First-principles data

formula & space group & case & theory & remark & result & lab value \\
\hline
PtSiS & Pca2$_{1}$, no. 29 & under 15 GPa & r²SCAN-L & - & volume 15 Å³/atom & - \\
Sc$_{2}$YLa$_{3}$Se$_{3}$S$_{3}$ & Cm, no. 8 & - & DFT (PBEsol) & - & calculated band gap 0.0 eV & - \\
Ba4N2HI & R-3m & - & MACE-MPA-0 (machine-learned potential) & - & bulk modulus 36 GPa & - \\
KTaF6 & R-3 & - & DSH & - & calculated smallest direct gap 13.98 eV & - \\
Ti$_{3}$B$_{2}$ & P4/mbm, no. 127 & lattice parameters set to V$_{3}$B$_{2}$ values & r2SCAN meta-GGA & - & density of states within about 0.2 eV of the Fermi level 0.908 states/eV per atom & - \\
SiSe$_{2}$ (silicon diselenide) & C222, no. 21 & - & PBEsol+D3(BJ) & - & volume 23 Å³/atom & SiSe2 (Ibam): volume = 28.28 Å³/atom (diffraction) \\
Nb3Ru & Immm & - & HSE06 hybrid DFT & - & volume 17 Å³/atom & - \\
MgMoO$_{4}$ (magnesium molybdate) & Cmcm, no. 63 & - & r2SCAN meta-GGA & - & hole mass (harmonic mean over directions) 1.367 m_e & - \\
CaMgO$_{2}$ & R$\bar{3}$m, no. 166 & biaxially strained by -2.4% in the (0001) plane & r2SCAN meta-GGA & - & energy relative to the unstrained cell 13.02 meV/atom; mean in-plane stress, positive in tension -7.856 GPa & - \\
InSr$_{2}$NaI$_{2}$Br$_{4}$ & P1, no. 1 & under 2 GPa & DFT (PBEsol) & - & calculated smallest direct gap 3.114 eV & - \\
Na$_{2}$RbAs & Fm$\bar{3}$m, no. 225 & - & AM05 & - & elastic constant C44 7.75 GPa; Poisson's ratio (Hill average) 0.297; longitudinal speed of sound in a polycrystal 3.181 km/s; transverse speed of sound in a polycrystal 1.710 km/s; elastic Debye temperature 190.0 K & - \\
Al$_{2}$PtIr & Fm$\bar{3}$m, no. 225 & - & r²SCAN+rVV10 & - & volume 14 Å³/atom & - \\
Cd$_{2}$Zn$_{2}$SSe$_{2}$Te & Cm, no. 8 & - & Stillinger-Weber (force field) & - & shear modulus (Hill average) 29.50 GPa; Young's modulus (Hill average) 76.71 GPa; highest zone-centre vibration of the computed cell 418.0 cm⁻¹; energy of mixing from Zn4SSe2Te and Cd4SSe2Te in the Cm structure 20.59 meV/atom; Poisson's ratio (Hill average) 0.300; longitudinal speed of sound in a polycrystal 4.358 km/s & - \\
NiAuHf$_{2}$ & Amm2, no. 38 & - & r2SCAN meta-GGA & - & density 14.09 g/cm³; mean distance to the nearest neighbour 2.684 Å; lattice constant a 4.191 Å; lattice constant b 3.376 Å; lattice constant c 10.21 Å; mean distance from the Au site to its 9 nearest neighbours 2.789 Å & - \\
PbSiO$_{4}$ & Cmmm, no. 65 & - & DFT-LDA & - & volume 11 Å³/atom & - \\
MnCo3Ga2 & P2/m & - & r2SCAN meta-GGA & - & net magnetic moment 0.9 μB/atom & - \\
Bi$_{3}$AlGa$_{3}$As & Pm, no. 6 & - & MACE-MPA-0 (machine-learned potential) & - & lowest optical phonon at the zone centre (negative if imaginary) 38.58 cm⁻¹ & - \\
AlGa$_{2}$InO$_{6}$ & R$\bar{3}$, no. 148 & - & DFT-LDA & - & hole mass (harmonic mean over directions) 1.810 m_e & - \\
Cs2PbCl2At2 & I4/mmm & at 1.5 GPa & HISS & - & calculated band gap 3.1 eV & - \\
BiSbOS$_{2}$ & P4/nmm, no. 129 & biaxially strained by +3% in the (001) plane & rVV10 & - & energy relative to the unstrained cell 19.62 meV/atom; mean in-plane stress, positive in tension 4.545 GPa & - \\
LuScCs$_{2}$S$_{4}$ & P$\bar{3}$m1, no. 164 & - & r2SCAN meta-GGA & - & mean electron effective mass 0.63 m_e & - \\
SnIn$_{2}$CaO$_{6}$ & R3, no. 146 & under 12 GPa & r2SCAN meta-GGA & - & lowest optical phonon at the zone centre (negative if imaginary) 143.5 cm⁻¹ & - \\
TaZnAl2 & I4/mmm & - & DFT (PBEsol) & - & density of states within about 0.2 eV of the Fermi level 0.402 states/eV per atom; mean Fermi velocity 4.786 10⁵ m/s; shear modulus (Hill average) 90.55 GPa; Young's modulus (Hill average) 223.5 GPa; elastic constant C11 214.8 GPa; elastic constant C12 142.1 GPa & - \\
Ta$_{2}$LiNaS$_{4}$ & P$\bar{3}$m1, no. 164 & biaxially strained by -1.5% in the (0001) plane & DD-PBE0 & - & calculated smallest direct gap 2.021 eV & - \\
Mg$_{2}$SSe & P$\bar{4}$m2, no. 115 & uniaxial strain ε = -2.4% along [001] & PET-MAD-S 1.6 (machine-learned potential) & - & energy relative to the unstrained cell 1.176 meV/atom; uniaxial stress, positive in tension -0.623 GPa & - \\
LiCuIn2Te4 & I-42m & - & r²SCAN+D3(BJ)-ATM & doubtful & static dielectric constant 11 & - \\
CdMgO$_{2}$ & R3m, no. 160 & - & DFT (PBEsol) & - & mean electron effective mass 0.18 m_e & - \\
RhAsSe & Pmn21 & - & PBEsol+DMFT & - & largest lasting moment of a d shell in the paramagnet 0.000 μB; largest instantaneous moment of a d shell 1.178 μB & - \\
PdTiGeSi & Pmn2$_{1}$, no. 31 & - & DFT (PBEsol) & - & calculated band gap 0.0 eV & - \\
Na5H4F & R-3m & - & DFT (PBEsol) & - & mean electron effective mass 0.50 m_e & - \\
TaNbCu3Al3 & P4mm & +1.5% biaxial strain in the (001) plane & r²SCAN+D3(BJ)-ATM & - & volume 15 Å³/atom & - \\
TlAlF$_{4}$ (thallium tetrafluoroaluminate) & P4/mmm, no. 123 & - & PET-MAD-S 1.6 (machine-learned potential) & - & formation energy -3.3 eV/atom & - \\